First-principles data

Q: What does DFT (LDA) give for a neutral vacancy on the Se sublattice in a sheet of ordered GaSe₀.₅S₀.₅ (vs. pure elements, 48 atoms/cell) (remark: doubtful: it includes the strain energy of another functional's geometry)?
A: The formation energy is 2.35 eV.

Q: What does DFT-r2SCAN give for a (010) film of NiCu2 (about 11 Å thick)?
A: The density of states within about 0.2 eV of the Fermi level is 0.695 states/eV per atom.

Q: What does DFT-PBE give for the (112̄0) surface of Ag-Al compound AgAl (space group P6̄m2) (film 4.4 angstroms in thickness)?
A: The surface energy is 0.96 J/m².

Q: What does DFT-PBE give for Ti3CN2 (space group P-3m1)?
A: The density of states within about 0.2 eV of the Fermi level is 0.389 states/eV per atom, the shear modulus (Hill average) is 191.1 GPa, the Young's modulus (Hill average) is 462.8 GPa, the elastic constant C11 is 515.8 GPa, the elastic constant C12 is 136.2 GPa and the elastic constant C13 is 148.8 GPa.

Q: What does DFT-PBEsol give for the (100) surface of TiZr (space group Pmmn) (9.2 Å film)?
A: The density of states within about 0.2 eV of the Fermi level is 1.381 states/eV per atom.

Task: estimate the PBE+rVV10L result for the (110) surface of cubic gallium(III) antimonide (film 17.6 angstroms in thickness) (remark: doubtful: it includes the strain energy of another functional's geometry).
Answer: surface energy 0.58 J/m²

Task: estimate the PET-OMat-S (machine-learned potential) result for the (0001) surface of beta-moly disilicide (space group P6₂22) (film 4.4 angstroms in thickness).
Answer: surface energy 1.89 J/m²

Q: What does PBE+D3(BJ) give for the (101̄0) surface of LiGaGe-type lithium zinc antimonide (film 15.5 angstroms in thickness) (remark: doubtful: it includes the strain energy of another functional's geometry)?
A: The surface energy is 1.03 J/m².

Task: estimate the DFT (LDA) result for the (001) surface of palladium selenide Pd₄Se (space group P4̄2₁c) (film 8.5 angstroms in thickness).
Answer: work function 5.14 eV

Task: estimate the DFT-PBE result for MgCdZn2O4 (space group Amm2).
Answer: hole mass (harmonic mean over directions) 0.522 m_e

Q: What does PET-OMat-S+D3(BJ) (machine-learned potential) give for a Cl dopant on a S site in ordered SnS₀.₅Se₁.₅ (space group P2/m) (1 out of 4)?
A: The substitution energy is -0.83 eV.

Q: What does DFT-PBEsol give for an ultrathin sheet of hafnium trisulphide (space group P2₁/m) (1 ML)?
A: The electron affinity is 4.95 eV.

Q: What does DFT-r2SCAN give for the (112̄0) surface of AlB2-type magnesium diboride (film 7.7 angstroms in thickness)?
A: The work function is 4.47 eV.

Task: estimate the PBE0@PBE result for the (112̄0) surface of zinc silicon nitride (space group R3m) (film 4.6 angstroms in thickness).
Answer: theoretical band gap 3.02 eV

Task: estimate the DFT (LDA) result for the (110) surface of MnCoPtNi (space group Pmm2) (8.5 Å film).
Answer: theoretical band gap 0.00 eV

Q: What does DFT-PBE give for yttrium orthotantalate (space group P2₁)?
A: The theoretical band gap is 3.24 eV.
In experiments on YTaO4 (phase not stated), the optical gap is 5.0 eV (luminescence excitation spectrum).

Q: What does DFT-PBE give for TlIn₂SbS₄ (space group I4̄2m)?
A: The formation energy is -0.19 eV per atom.

Q: What does DFT-PBEsol give for spinel ZnNi₂O₄?
A: The density of states within about 0.4 eV of the Fermi level is 0.537 states/eV per atom, the spin polarisation near the Fermi level is 81.13 % and the largest spin moment on one atom is 0.748 μB.

Task: estimate the DFT-PBEsol result for the (001) surface of Mo-Re compound Mo₂Re (space group Fmmm) (film 19.9 angstroms in thickness).
Answer: density of states within about 0.2 eV of the Fermi level 1.004 states/eV per atom

Q: What does DFT-PBEsol give for the (010) surface of FeSb2 (space group Pnnm) (12.9 Å film) (remark: doubtful)?
A: The theoretical band gap is 0.00 eV.
In the lab, bulk FeSb2 (marcasite, Pnnm) shows a band gap of 0.03 eV (single crystal, electrical resistivity).

Q: What does MACE-MPA-0 (machine-learned potential) give for ordered InAl₀.₅Ga₀.₅O₃ (space group Cm)?
A: The formation energy is -2.15 eV per atom.

Task: estimate the DFT-PBE result for the (11-20) surface of Cd2SSe (space group R3m) (8.4 Å film).
Answer: electron affinity 4.26 eV

Q: What does DFT (LDA) give for a Zn dopant on an Al site in fluorite-type Al₂Cu (1 out of 16) (remark: doubtful: it includes the strain energy of another functional's geometry)?
A: The substitution energy is 0.49 eV.

Q: What does DFT-r2SCAN give for the (11-20) surface of TiMo3C2N2 (space group P-3m1) (7.1 Å film)?
A: The density of states within about 0.2 eV of the Fermi level is 0.550 states/eV per atom.

Task: estimate the DFT-PBE result for ordered Sc₁.₅Al₀.₅YN₃ (space group C2).
Answer: volume 12.2 Å³ per atom

Q: What does DFT-PBEsol give for the (111) surface of Au-Zn compound Au₃Zn (space group Pm3̄m) (film 11.6 angstroms in thickness) (remark: doubtful: the k-mesh, or the interpolation on it, may be too coarse)?
A: The density of states within about 0.2 eV of the Fermi level is 0.437 states/eV per atom.

Q: What does PBE0 give for InGa3N4 (space group P-43m)?
A: The theoretical band gap is 2.69 eV.
Experimentally, In0.25Ga0.75N (alloy, wurtzite, P63mc) has a band gap of 2.71 eV (film, spectroscopic ellipsometry).

Q: What does DFT-PBEsol give for a neutral O interstitial in Fe₂Se₃O₉ (space group P6₃/m) (calculated in a cell of 28 atoms) (remark: not the ground state)?
A: The net spin moment of the cell is 20 μB and the largest spin moment on one atom is 3.949 μB.

Task: estimate the DFT-PBEsol result for Ge substituting for Al in Co4Ti3Al (space group Im-3m) (1 in 4).
Answer: density of states within about 0.4 eV of the Fermi level 0.915 states/eV per atom, spin polarisation near the Fermi level 19.90 %, net spin moment of the cell 8.576 μB and largest spin moment on one atom 0.564 μB

Q: What does GW (G₀W₀@PBE) give for GeSi5 (space group Imm2)?
A: The theoretical band gap is 1.04 eV.

Task: estimate the MACE-MPA-0+D3(BJ) (machine-learned potential) result for ordered WS₁.₅Se₀.₅ (space group Pm).
Answer: volume 18.3 Å³ per atom

Q: What does DFT-PBEsol give for the (100) surface of niobium monoarsenide (space group I4₁md) (film 3.4 angstroms in thickness)?
A: The surface energy is 2.02 J/m².